La2BeO4 in Pnma; Boltzmann equation in the hybrid HSE06; fractional contribution of the wave-like channel to κph at T = 300 K (BTE, HSE06 force constants): 9.00 %; ratio of maximum to minimum directional lattice thermal conductivity at 300 K from the Boltzmann transport equation with HSE06: 1.90; min. principal κL (300 K, BTE, HSE06): 2.98 W m-1 K-1; phonon ⟨Γ/ω⟩ at 300 K (HSE06, BTE): 2.90 %; mean phonon thermal conductivity at 300 K from Boltzmann transport with the HSE06 hybrid functional: 3.92 W m-1 K-1; average lattice thermal conductivity at 300 K for a grain size of 20 nm (HSE06): 1.77 W m-1 K-1
NaHgIn in P-6m2, (10-11) surface; r2SCAN; surface energy per unit area: 0.41 J/m^2
Ag2MgSiTe4 in I-42m, no. 121; G0W0@r2SCAN; electron Fermi-surface complexity factor from one-shot GW: 0.9; me* (G0W0, lightest direction): 0.17 m_e; me* (G0W0, heaviest direction): 0.18 m_e; assured Nv*K* for electrons from one-shot GW: 0.9; assured m*_DOS,e (G₀W₀): 0.16 m_e
Ba5Bi2O2 (barium bismuth oxide) in C2/m, no. 12; r2SCAN+rVV10; mass density: 5.25 g cm⁻³; E_hull (compound itself excluded from the hull): 144 meV/atom; cohesive energy Ec: 4.27 eV per atom
CrTa2O6 (chromium tantalum oxide) in P21/c, no. 14; r2SCAN+U; formation enthalpy: -2.91 eV per atom
Ca2TaMoO6 (calcium tantalum molybdenum oxide) in P21/c, no. 14; r2SCAN with independent particles and HSE06's gap; spread in the absorption edge across light polarizations: 0.23 eV; IPA optical dielectric constant: 5.10; maximum theoretical power conversion efficiency (PCE) of a solar absorber layer 30 nm thick: 2.71 %; absorption coefficient at 589 nm: 0.00 per μm
Al2SiSe in I-42d; r2SCAN; lattice thermal conductivity along the a axis at 300 K from the Boltzmann transport equation with r2SCAN: 18.38 W m-1 K-1; κph(300 K) parallel to b from the Peierls–Boltzmann equation at the r²SCAN level: 18.38 W m-1 K-1; κL,c(300 K) from DFT (r2SCAN) + phonon BTE: 17.38 W m-1 K-1; MFP below which phonons contribute 50% of κ_lat at 300 K (r²SCAN, BTE): 118.8 nm; isotopically pure average lattice thermal conductivity at 300 K (r2SCAN, BTE): 18.89 W m-1 K-1; 4ph scattering rate Γ_4ph normalised by the total rate for heat-carrying modes at 300 K (BTE with r2SCAN force constants): 7.6 %
La2O2Te (lanthanum oxytelluride) in P-3m1, no. 164; r2SCAN, of the electrons alone, at long wavelengths; birefringence: 0.035; n: 2.424
intermetallic Rh2Pt7 in C2/m, no. 12, (11-3) surface; r2SCAN+rVV10; surface energy per unit area: 2.17 J/m^2
SmI3·9H2O in Pmmn, no. 59; the Bethe-Salpeter equation (on r2SCAN's bands, from G0W0's gap) (remark: 4f levels left out); calculated lowest dipole-allowed excitonic transition energy (using the G_0W_0 gap): 6.20 eV
full-Heusler Co2MnGa; r2SCAN; total magnetic moment per atom: 1.10 Bohr magnetons per atom [experiment: saturation moment per atom 1.035 μB (5 K, magnetometry)]
Pr2MnZrO6 in P21/c; r2SCAN+U; formation enthalpy: -3.41 eV per atom